Simulation summary

At the DFT-PBE level, ordered ZnS$_{0.6}$Se$_{0.4}$ [Imm2] shows an atomic volume of 19.1 Å^3/atom.
According to PBE+U, MnFe$_{3}$Sb$_{8}$O$_{16}$ [C222] has an atomic volume of 16.8 Å^3/atom.
At the MACE-MPA-0 (machine-learned potential) level, Pb$_{2}$PNbO$_{6}$ [Pmm2] shows an atomic volume of 15.3 Å^3/atom.
At the DFT-r2SCAN level, Pd2AuAg [Fm-3m] shows an atomic volume of 16.3 Å^3/atom.
At the MACE-MPA-0+D3(BJ) (machine-learned potential) level, CsBr (cesium bromide) [P6$_{3}$/mmc] shows an atomic volume of 58.7 Å^3/atom.
According to PET-MAD-S 1.6 (machine-learned potential), MgZn$_{2}$O$_{3}$ (magnesium zinc oxide) [Cmc2$_{1}$] (-3% (001) biaxial strain) has an atomic volume of 11.4 Å^3/atom.
At the GFN1-xTB (tight binding) level, ordered In$_{0.25}$Al$_{0.75}$P$_{0.5}$As$_{0.5}$ [R3m] shows an atomic volume of 22.6 Å^3/atom.
According to revPBE+D3(BJ), Cd2HgSSe2 [I-4m2] has an atomic volume of 27.5 Å^3/atom.
According to MACE-MPA-0 (machine-learned potential), GdGa$_{2}$AlO$_{6}$ (gadolinium gallium aluminum oxide) [Cm] (under 3 GPa) has an atomic volume of 12.3 Å^3/atom.
At the revPBE level, hexagonal ZnS (-2.4% (11-20) biaxial strain) shows an atomic volume of 20.1 Å^3/atom. Experimentally, unstrained ZnS (P63mc) has a volume of 19.81 Å³/atom (diffraction).
At the PET-OMat-S (machine-learned potential) level, WO3 [Pm-3m] (+0.8% biaxial strain in the (110) plane) shows an atomic volume of 14.5 Å^3/atom. As measured, unstrained WO3 (P21/c) has a volume of 13.22 Å³/atom (diffraction).
According to optB88-vdW, W$_{2}$MoGeSi$_{5}$ [Cm] has an atomic volume of 14.2 Å^3/atom.
According to PET-OMAD-S (machine-learned potential), tetragonal WSi$_{2}$ [I4/mmm] (uniaxial [110] strain of +2.4%) has an atomic volume of 13.6 Å^3/atom. In the lab, unstrained WSi2 (I4/mmm) shows a volume of 13.48 Å³/atom (diffraction).
According to rev-vdW-DF2, LiO$_{8}$ (lithium oxide) [C2/m] (-1% (001) biaxial strain) has an atomic volume of 10.2 Å^3/atom.
At the DFT-PBE level, LiNbO3-type TiFeO$_{3}$ (remark: not the ground state) shows an atomic volume of 10.5 Å^3/atom. Experimentally, TiFeO3 (R-3) has a volume of 10.53 Å³/atom (diffraction).
At the DFT-PBE level, Ni6MgAlC2 [P4/mmm] (+3% biaxial strain in the (001) plane) shows an atomic volume of 11.4 Å^3/atom.
According to MACE-MPA-0 (machine-learned potential), ScGa$_{2}$AlO$_{6}$ (scandium gallium aluminum oxide) [Cm] has an atomic volume of 10.7 Å^3/atom.
At the PET-MAD-S 1.6 (machine-learned potential) level, Cd$_{3}$B$_{2}$Si$_{3}$C$_{2}$ [P-6m2] shows an atomic volume of 14.3 Å^3/atom.
According to GFN1-xTB (tight binding), ordered WS$_{0.25}$Se$_{1.75}$ [P3m1] (-1.2% (0001) biaxial strain) has an atomic volume of 18.2 Å^3/atom.
At the DFT-PBEsol level, ZrCrN2 [P4/mmm] (+2.25% biaxial strain in the (001) plane) shows an atomic volume of 10.9 Å^3/atom.
At the DFT-PBEsol level, AuIn [R-3m] shows an atomic volume of 21.5 Å^3/atom.
At the PET-OMAD-S (machine-learned potential) level, intermetallic RuRh [C2] (-0.5% (010) biaxial strain) shows an atomic volume of 13.3 Å^3/atom.
At the PBE+D3(BJ) level, chalcopyrite AgAlSe$_{2}$ (+1.5% (110) biaxial strain) shows an atomic volume of 24.8 Å^3/atom. Measurements on unstrained AgAlSe2 (I-42d) find a volume of 23.83 Å³/atom (diffraction).
According to PET-OMat-S (machine-learned potential), In4GaP2Sb3 [R3m] (+2.4% uniaxial strain along [0001]) has an atomic volume of 31.4 Å^3/atom.